## In<sub>6</sub>AsSb<sub>5</sub> [P4mm], substitutional lead on the indium site (PbIn) (next to 2 In and 8 Sb), 1 in 12
r2SCAN+rVV10 results
density of states within about 0.4 eV of the Fermi level: 0.330 states/eV per atom

## IrAg<sub>2</sub>NiAl<sub>4</sub> [Fmm2]
PBEsol+DMFT results
largest lasting moment of a d shell in the paramagnet: 0.043 μB
largest instantaneous moment of a d shell: 0.933 μB
mass enhancement of the quasiparticles: 1.055

## silicon (Si) [Ia-3], substitutional cadmium (CdSi), 1 in 64
PBEsol results
substitution energy: 1.05 eV

## Si2GeSn [Fmm2], (110) surface, 13.0 Å film, hydrogen-capped
mTASK results
electron affinity: 3.25 eV

## ScZrNi<sub>2</sub>(110) slab [Fm-3m], 6.7 Å film
r2SCAN results
mean distance to the nearest neighbour: 2.634 Å
distance between the film's outermost nuclei: 4.690 Å
shortest distance between two atoms: 2.518 Å

## ZrNiGe [P63mc], (10-10) surface, 3.5 Å film
PBEsol results
density of states within about 0.2 eV of the Fermi level: 1.577 states/eV per atom

## NiCuS<sub>4</sub> [C2/c], 2D form, 2 layers
PBEsol+DMFT results
largest lasting moment of a d shell in the paramagnet: 0.338 μB
largest instantaneous moment of a d shell: 1.107 μB
mass enhancement of the quasiparticles: 1.430

## ferrous sulfate (FeSO<sub>4</sub>) [Pmn2<sub>1</sub>], (100) face, 8.9 Å film
r2SCAN results
remark: not the ground state
ionization energy: 5.35 eV

## IrPd<sub>2</sub>Te<sub>6</sub> [P-31m]
HISS results
calculated band gap: 0.00 eV

## AlSb [P42/mnm], (110) surface, 13.3 Å film
HSE06 results
ionization energy: 5.34 eV
observed: AlSb (F-43m): ionisation energy = 5.22 eV ((110) face)

## monoclinic lanthanum oxyorthosilicate, substitutional calcium on the lanthanum site (CaLa) (8-fold site), 1 in 8
BLYP results
net spin moment of the cell: 1 μB
largest spin moment on one atom: 0.623 μB

## NbTe3 [P21/m]
TM results
density of states within about 0.4 eV of the Fermi level: 0.501 states/eV per atom

## RuAgF6 [P-31c]
HSE06 results
remark: doubtful
calculated widest gap near the Fermi level: 2.735 eV

## Hf2FeIr2CuGa2 [P-4m2], Zr substituting for Hf, 25% Zr
PBEsol+DMFT results
largest lasting moment of a d shell in the paramagnet: 0.780 μB
largest instantaneous moment of a d shell: 1.831 μB

## RbCoBiCl<sub>6</sub>(11-20) slab [P312], 13.4 Å film
LDA results
largest spin moment on one atom: 2.423 μB

## Rh<sub>4</sub>Co [R-3m]
PET-OMat-S (machine-learned potential) results
volume: 13.5 Å³/atom

## BaYAgSSe<sub>2</sub> [Cmcm], neutral yttrium-on-barium antisite (YBa), 36-atom cell
PBEsol results
calculated widest gap near the Fermi level: 1.153 eV
calculated gap between filled and empty levels: 0.000 eV

## SrAgSi [P63/mmc], Ge substituting for Si, 1 in 8
PBEsol results
density of states within about 0.4 eV of the Fermi level: 0.716 states/eV per atom

## V3PdCu [I4mm], neutral Cu-on-Pd antisite, 25-atom cell
r2SCAN results
mean outward shift of the defect site's first shell of neighbours: -0.026 Å
largest shift of a host atom: 0.087 Å

## In<sub>4</sub>Ga<sub>3</sub>Sb<sub>7</sub> [I-4m2], neutral indium vacancy defect (VIn) (site 2 of 2), 28-atom cell, from the pure elements
SCAN+rVV10 results
remark: doubtful: it includes the strain energy of another functional's geometry
defect formation energy: 2.63 eV

## TiTaAl4 [Cmcm], Ag substituting for Ti, 1 in 6
HSE06 results
density of states within about 0.4 eV of the Fermi level: 0.322 states/eV per atom

## Zn<sub>2</sub>STe(11-20) slab [R3m], 6.1 Å film
PBEsol results
ionization energy: 5.52 eV

## Ga<sub>2</sub>Al<sub>5</sub>As<sub>7</sub> [Cm], neutral interstitial arsenic (As<sub>i</sub>), 42-atom cell
SOGGA results
calculated widest gap near the Fermi level: 0.303 eV
calculated gap between filled and empty levels: 0.303 eV

## BaMg2Ge2 [I4/mmm], (100) surface, 9.2 Å film
r2SCAN+SOC results
work function: 3.04 eV

## wurtzite indium nitride [P6<sub>3</sub>mc], substitutional arsenic on the indium site (AsIn), 1 in 24
vdW-DF-cx results
remark: doubtful: it includes the strain energy of another functional's geometry
substitution energy: 1.58 eV

## Pb<sub>5</sub>STe<sub>3</sub>Se [Imm2]
SevenNet-l3i5 (machine-learned potential) results
highest zone-centre vibration of the computed cell: 162.1 cm⁻¹

## Ca<sub>2</sub>Ag<sub>3</sub>AuGe<sub>2</sub>S<sub>4</sub>Se<sub>4</sub> [P2]
PBEsol+D3(BJ) results
mean electron mass: 0.30 m_e

## TiNb [I4/mmm], neutral niobium vacancy defect (VNb) (site 2 of 2), 32-atom cell
HSE06 results
density of states within about 0.4 eV of the Fermi level: 1.154 states/eV per atom

## LaAlO [P4/nmm]
r2SCAN results
density of states within about 0.4 eV of the Fermi level: 0.426 states/eV per atom

## indium bismuthide (InBi) [P4/nmm], substitutional phosphorus on the indium site (PIn), 1 in 16
SOGGA results
density of states within about 0.4 eV of the Fermi level: 0.386 states/eV per atom

## Zr<sub>2</sub>PdAu [P4/mmm]
PBEsol results
density of states within about 0.4 eV of the Fermi level: 0.973 states/eV per atom

## Au<sub>2</sub>Cu(10-10) slab [P-62m], 6.5 Å film
PBEsol results
work function: 5.14 eV